DFT (PBEsol) predicts that Li6AuZn in Fm-3m has a mean linear thermal expansion at 300 K in the full quasi-harmonic approximation by PBEsol of 46.1 10⁻⁶/K and a share of the other modes' expansion at 300 K that stiffening modes cancel, by PBEsol of 0.0 %.

r2SCAN meta-GGA predicts that tetragonal SnIr$_{4}$B$_{2}$ in No. 140 has a net magnetic moment of 0.00 μB/atom.

r2SCAN+rVV10 predicts that tetragonal ReMoO$_{4}$F$_{2}$ in No. 123 (remark: the magnetic order is undecided) has a net magnetic moment of 0.09 μB/atom.

a learned potential, on a structure that the potential relaxed and DFT didn't predicts that tetragonal LuOCl in No. 129 has a volume by a learned potential, on a structure that it relaxed and DFT didn't of 15.75 Å³ per atom, a formation energy by a learned potential, on a structure that it relaxed and DFT didn't of -3.433 eV per atom and an energy above rivals by a learned potential, on a structure that it relaxed and DFT didn't of 57 meV per atom. Measurements on LuOCl (R-3m) find a formation enthalpy of -976.9 kJ/mol (powder, average of published experimental values).

r2SCAN meta-GGA gives YSn2TaO6 in Fm-3m a net magnetic moment of 0.00 μB/atom.

r2SCAN+D4 gives monoclinic TiHfSe$_{2}$S$_{4}$ in No. 6 a volume of 20.7 Å³/atom.

PBEsol, from the optical spectrum gives tetragonal Pb$_{2}$In$_{2}$Sr in No. 139 (wavelength: 300, thickness: 10) a plasma energy of the free electrons of 4.91 eV.

r2SCAN+rVV10 gives tetragonal AlLaGe in No. 109 a density of 5.66 g/cm³, an energy above competing phases of -81 meV/atom, a cohesive energy of 4.83 eV/atom and a states at Fermi level of 0.11 per eV per atom.

r2SCAN+rVV10 with independent particles and G0W0's gap, at 230 nm predicts that orthorhombic AlOCl in No. 29 has a birefringence at 230 nm, if that lies below the direct gap of 0.081 and a refractive index at 230 nm, if that lies below the direct gap of 1.63.

r2SCAN+rVV10 gives hexagonal HgRb$_{6}$Te$_{4}$ in No. 186 a calculated band gap of 1.46 eV.

r2SCAN meta-GGA predicts that hexagonal PtNa in No. 187 has a net magnetic moment of 0.00 μB/atom.

a calculation of effective masses (r2SCAN on HSE06's structure, without spin-orbit coupling) predicts that trigonal Al$_{2}$Tl$_{2}$Sb$_{2}$O$_{7}$ in No. 164 has a mean hole mass of 5.67 mₑ, a density-of-states mass of the electrons of 0.89 mₑ, an electron mass in the lightest direction of 0.53 mₑ, an electron mass in the heaviest direction of 0.66 mₑ, an electrons' distance to the next band at their edge of 1.12 eV and a density-of-states mass of the holes of 14.78 mₑ.

r2SCAN meta-GGA gives CsLiMoO4 in F-43m a formation energy of -2.25 eV/atom.

r2SCAN meta-GGA gives Er3NiSi3 in C2/m, monoclinic a density of 8.07 g/cm³, an energy above competing phases of 6 meV/atom and a states at Fermi level of 0.54 per eV per atom.

DFT (PBEsol) predicts that Cu2Ni4Si3S9 in Imm2 has a net magnetic moment of 0.00 μB/atom.

PBEsol, quasi-harmonic to first order gives trigonal TiPmSbO$_{6}$ in No. 149 a thermal expansion along c at 300 K by PBEsol of 4.8 10⁻⁶/K.